PtCo3Si4 (Amm2), Au substituting for Co (12-fold site), 1 in 12 / DFT-PBEsol / density of states within about 0.4 eV of the Fermi level 0.511 states/eV per atom / spin polarisation near the Fermi level -4.76 % / net spin moment of the cell 0.468 μB / largest spin moment on one atom 0.185 μB
ZnCoAsBr (R3m, no. 160) / MACE-MPA-0 (machine-learned potential) (remark: doubtful: it relaxed to a cell whose proportions differ from the given one's by over 8%) / volume 21.5 Å³/atom
(100) tetragonal rutile VO2 surface, 4.6 Å slab / DFT-PBE (remark: doubtful: it includes the strain energy of another functional's geometry) / surface energy 0.81 J/m2
Ba2ZnTeO6 (I4/mmm), K substituting for Ba, 1 in 6 / DFT-PBEsol (remark: doubtful) / calculated widest gap near the Fermi level 0.690 eV [experiment: undoped Ba2ZnTeO6 (12-layer polytype, R-3m): band gap 3.52 eV (powder, UV-visible absorption)]
Hf2CO (R-3m), neutral O interstitial, 28-atom cell / DFT-PBEsol / density of states within about 0.4 eV of the Fermi level 0.228 states/eV per atom
(010) ordered YGa0.5Al0.5N2 surface (Cm, no. 8), 5.2 Å slab / HSE06@PBE / calculated band gap 2.18 eV
SnTiS3Se (P3m1, no. 156), neutral oxygen interstitial, relative to the pure elements, supercell of 24 atoms / PBE+D3(BJ) / formation energy -1.26 eV
(001) alpha-CrSr2O4 surface, 19.1 Å slab / DFT (r2SCAN) (remark: doubtful: it includes the strain energy of another functional's geometry) / surface energy 0.70 J/m2
NiGe, (010)-cut slab, thickness ~10 Å, Co replacing the outermost Ni atoms / DFT-PBE / calculated band gap 0.00 eV
CdO, (10-10)-cut slab, thickness ~12 Å, Mg replacing the outermost Cd atoms / vdW-DF-C09 / ionization potential 5.03 eV
(001) rutile-type CaBr2 surface, 8.8 Å slab / DFT-PBEsol / surface energy 0.37 J/m2
β-Y2Si2O7, silicon-site bismuth, on 1 of 6 sublattice sites / DFT-PBEsol (remark: doubtful) / substitution energy 7.82 eV